Computed values

In experiments on CoPt (L1_0, P4/mmm), the saturation moment per atom is 0.95 μB (sample only partially ordered, neutron diffraction). PBE gives L11 CoPt (R-3m) a net moment of 1.06 μB per atom.
PBEsol predicts that the trigonal C1 N2 Zr3 (10-10) surface (P-3m1) (8.5 Å film) has a surface energy of 2.94 J/m².
PBE predicts that rhombohedral ordered Ga₀.₅Al₀.₅P₀.₅Sb₀.₅ (R3m) has a hole mass (harmonic mean over directions) of 0.158 m_e.
PBEsol gives neutral v_Si (site 6 of 6) in rhombohedral ordered Ge₀.₄Si₀.₆ (R3m) (40-atom cell) a computed gap between filled and empty levels of 0.000 eV.
As measured, Ga1 In1 S3 (P61) has a band gap of 2.73 eV (imaging spectroscopic ellipsometry). PBE gives rhombohedral Ga1 In1 S3 (R32) (remark: doubtful: the k-points may have missed a band edge, or a crossing of bands) a computed widest gap near the Fermi level of 0.260 eV and a computed gap between filled and empty levels of 0.260 eV.
PBEsol predicts that a (001) film of Fe3Ni2 (about 13 Å thick ({100} on the underlying tetragonal axes), with Pt for the outermost Ni) has a work function of 5.18 eV.
r2SCAN gives Hf substituting for Zr (site 2 of 3) in Zr10AlGaSn6 (P-31m) (10% Hf) a lattice constant a of 8.691 Å, a lattice constant c of 5.888 Å, a mean distance from the doped site to its 8 nearest neighbours of 3.028 Å and a change in volume per atom of -0.409 %.
Experimentally, LiCd (Fd-3m) has a = 6.69 Å (NaTl type). PBEsol gives B32 LiCd a lattice constant a of 6.594 Å, a density of 5.530 g/cm³, a mean distance to the nearest neighbour of 2.855 Å and a shortest distance between two atoms of 2.855 Å.
PBEsol predicts that the (001) surface of B33 ZrNi (Cmcm) (6.0 Å film) has a mean distance to the nearest neighbour of 2.546 Å, a distance between the film's outermost nuclei of 3.818 Å and a shortest distance between two atoms of 2.530 Å.
PBE0@PBE gives the cotunnite-type zirconia (001) surface (12.9 Å film) an ionization potential of 9.18 eV.
PBEsol predicts that the (10-10) surface of wurtzite AlN (P63mc) (10.8 Å film) (remark: doubtful: it includes the strain energy of another functional's geometry) has a surface energy of 2.28 J/m².
r2SCAN gives the tetragonal Ag2 As1 K1 O4 (100) surface (I-42m) (8.8 Å film) a computed smallest direct gap of 1.121 eV.
r2SCAN gives the orthorhombic Mo2 W1 (001) surface (Cmcm) (6.7 Å film) a work function of 4.81 eV.
PBEsol predicts that cubic ordered BaZr₀.₅Ti₀.₅O₃ (Fm-3m) has a bulk modulus of 169 GPa.
PBE predicts that the (001) surface of TiPtSi (Pnma) (11.1 Å film) has a work function of 4.23 eV.
GFN1-xTB (tight binding) gives a neutral C vacancy (site 4 of 4) in Si2C3 (I-4m2) (50-atom cell) a computed widest gap near the Fermi level of 1.542 eV and a computed gap between filled and empty levels of 1.542 eV.
PBE+D3 gives rhombohedral Bi1 Sb1 Se1 Te2 (R3m) (remark: doubtful: it includes the strain energy of another functional's geometry) an energy of formation of -0.24 eV per atom.
LDA predicts that the η-AuSn₄ (001) surface (Ccce) (12.9 Å film) has a computed band gap of 0.00 eV.
PBE+D3(BJ) predicts that an isolated sheet of monoclinic ordered W₀.₅Mo₀.₅STe (Pm) (1 layer) has a cleavage energy of 0.40 J/m².
r2SCAN gives neutral Hᵢ in hexagonal Al3 C3 Sc1 (P6₃/mmc) (56-atom cell) a computed widest gap near the Fermi level of 0.310 eV and a computed gap between filled and empty levels of 0.000 eV.
PBE predicts that Co4HfZrSi4 (C2/m) has an energy of formation of -0.79 eV per atom.
LDA predicts that monoclinic Bi4 Ca1 Cd1 O12 (Pm) has a hole mass (harmonic mean over directions) of 2.718 m_e.
PBE gives the (10-10) surface of HgTe (P3221) (15.1 Å film) a surface energy of 0.13 J/m².
PBEsol predicts that Cu_Zn (site 1 of 2) in trigonal ordered Mg₀.₂₅Cd₀.₂₅Zn₀.₅O (P3m1) (1 in 8) has a lattice constant a of 3.320 Å, a lattice constant c of 10.77 Å, a mean distance from the doped site to its 4 nearest neighbours of 1.992 Å and a change in volume per atom of -0.217 %.